Compound  Symmetry  experiment  Theory  Result
HfTaC2  P4/nmm  HfTaC2 (alloy, Fm-3m): Young's modulus 523.8 GPa  MACE-MPA-0 (machine-learned potential)  G_Hill 229.5 GPa; Hill Young's modulus E_H 559.4 GPa; elastic tensor component C11 632.3 GPa; elastic tensor component C12 210.0 GPa; elastic tensor component C13 152.2 GPa; elastic tensor component C33 690.2 GPa
BeCdZnTe₃  P3m1  -  PET-OMAD-S (machine-learned potential)  G_Hill 20.34 GPa; Hill Young's modulus E_H 53.33 GPa; elastic tensor component C11 74.52 GPa; elastic tensor component C12 29.95 GPa; elastic tensor component C13 30.08 GPa; elastic tensor component C33 96.25 GPa
zinc-blende GaP  F-43m  shear modulus 56 GPa (polycrystal, 298 K), Young's modulus 140 GPa, C11 141.2 GPa (cubic ZnS structure), C12 62 GPa (zincblende, 300 K), C44 70.3 GPa (quoted from Yogurtcu et al. 1981), Poisson's ratio 0.31 (single crystal)  PET-OMAD-S (machine-learned potential)  G_Hill 45.00 GPa; Hill Young's modulus E_H 113.3 GPa; elastic tensor component C11 118.9 GPa; elastic tensor component C12 58.17 GPa; elastic tensor component C44 58.56 GPa; Poisson's ratio (Voigt–Reuss–Hill average) 0.259
Heusler HfNi₂Al  Fm-3m  -  PET-OMAD-S (machine-learned potential)  G_Hill 47.47 GPa; Hill Young's modulus E_H 129.5 GPa; elastic tensor component C11 213.3 GPa; elastic tensor component C12 131.5 GPa; elastic tensor component C44 52.43 GPa; Poisson's ratio (Voigt–Reuss–Hill average) 0.364